Calculated properties

According to MACE-MPA-0 (machine-learned potential), Ge3Si (P-4m2) has a bulk modulus of 76 GPa.
According to PBE, monoclinic HfZr<sub>2</sub>TiSi<sub>4</sub> (Pm, No. 6) has a density of states within about 0.2 eV of the Fermi level of 0.284 states/eV per atom.
According to PBE0, tetragonal Ga<sub>3</sub>B<sub>2</sub>N<sub>5</sub> (I-4m2, No. 119) (+4.5% shear strain between [001] and [110]) has a theoretical smallest direct gap of 5.000 eV.
At the PBE level, orthorhombic HfZr<sub>2</sub>TiN<sub>4</sub> (Imm2, No. 44) (+1.5% biaxial strain in the (001) plane) shows a density of states within about 0.2 eV of the Fermi level of 0.316 states/eV per atom, an energy relative to the unstrained cell of 8.390 meV/atom and a mean in-plane stress, positive in tension of 7.781 GPa.
At the MACE-MPA-0 (machine-learned potential) level, cubic La<sub>3</sub>GaN<sub>4</sub> (Pm-3m, No. 221) (remark: without LO-TO splitting) shows a highest zone-center phonon of 269 cm-1.
According to r²SCAN, WC-type niobium(III) nitride has a volume of 10.9 Å³/atom. As measured, it has a volume of 10.44 Å³/atom (diffraction).
According to MACE-MPA-0 (machine-learned potential), rhombohedral MgPdO<sub>2</sub> (R-3m, No. 166) has an elastic constant C11 of 112.4 GPa, an elastic constant C12 of 185.0 GPa, an elastic constant C13 of 114.8 GPa, an elastic constant C33 of 223.2 GPa and an elastic constant C44 of -940.0 GPa.
According to LDA, Ga5Al3As4Sb4 (Cm) (+2% uniaxial strain along [100]) has an energy relative to the unstrained cell of 3.292 meV/atom and a uniaxial stress, positive in tension of 2.158 GPa.
According to r²SCAN, Mg6CuSb (Amm2) has a lattice constant a of 4.926 Å, a lattice constant b of 6.135 Å, a lattice constant c of 11.26 Å, a density of 3.232 g/cm³ and a mean distance to the nearest neighbour of 2.842 Å.
At the PBE level, InAsO4 (P3121) (remark: doubtful: it includes the strain energy of another functional's geometry) shows a formation energy of -1.17 eV/atom. When InAsO4 (phase not stated) is measured, the formation enthalpy is -233.8 kcal/mol (298 K).
At the r²SCAN level, monoclinic K<sub>2</sub>TaNbO<sub>6</sub> (Pm, No. 6) shows a theoretical band gap of 2.37 eV. Experiment gives KTa0.5Nb0.5O3 (alloy) a band gap of 3.6 eV.
According to PBE, rhombohedral CaHgF<sub>2</sub>I<sub>2</sub> (R-3m, No. 166) has a theoretical smallest direct gap of 2.443 eV.
According to PET-OMat-S (machine-learned potential), tetragonal ThAu<sub>2</sub>Al<sub>2</sub> (P4/nmm, No. 129) (+1.5% biaxial strain in the (110) plane, other dimensions held) has a lowest optical phonon at the zone centre (negative if imaginary) of 51.69 cm⁻¹.
At the PBE+U level, tetragonal Hf<sub>2</sub>ZrTiSe<sub>8</sub> (P-42m, No. 111) shows a volume of 23.6 Å³/atom.
According to LDA, rhombohedral ordered Hg<sub>0.5</sub>Zn<sub>0.5</sub>O (R3m, No. 160) has a lowest optical phonon at the zone centre (negative if imaginary) of 23.71 cm⁻¹.
At the PBE0@PBE level, tetragonal In<sub>2</sub>GaAlN<sub>4</sub> (I-4, No. 82) (+3% biaxial strain in the (001) plane) shows a theoretical band gap of 2.38 eV.
According to PBEsol, tetragonal Ba<sub>2</sub>ZrSnO<sub>6</sub> (P4/mmm, No. 123) (-3% uniaxial strain along [001], other dimensions held) has an electron effective mass of 0.33 m_e.
At the PET-MAD-S 1.6 (machine-learned potential) level, tetragonal Ba<sub>2</sub>ZrPbO<sub>6</sub> (P4/mmm, No. 123) shows a bulk modulus of 135 GPa.
According to MACE-MPA-0 (machine-learned potential), LiIn (Fd-3m) has a volume of 20.3 Å³/atom. In the lab, it shows a volume of 19.53 Å³/atom (diffraction).
According to PBEsol, tetragonal Ge<sub>2</sub>HfSnO<sub>6</sub> (P4/m, No. 83) has an electron effective mass of 0.35 m_e.
At the TPSS level, Cs4WTeO6 (P3) shows a theoretical band gap of 2.45 eV.
According to PBEsol, triclinic HfTa<sub>2</sub>Nb<sub>2</sub>C<sub>5</sub> (P-1, No. 2) (C2/m order) has a volume of 11.2 Å³/atom.
According to r²SCAN, CsO3Cl (R3m) (on the lattice of RbO3Cl) has an elastic constant C33 of 39.03 GPa, an elastic constant C44 of 15.59 GPa, a Poisson's ratio (Hill average) of 0.314, a longitudinal speed of sound in a polycrystal of 3.688 km/s, a transverse speed of sound in a polycrystal of 1.922 km/s and an elastic Debye temperature of 247.5 K.
According to PBEsol, TiTaS4 (Cmmm) has a formation energy of -1.10 eV/atom.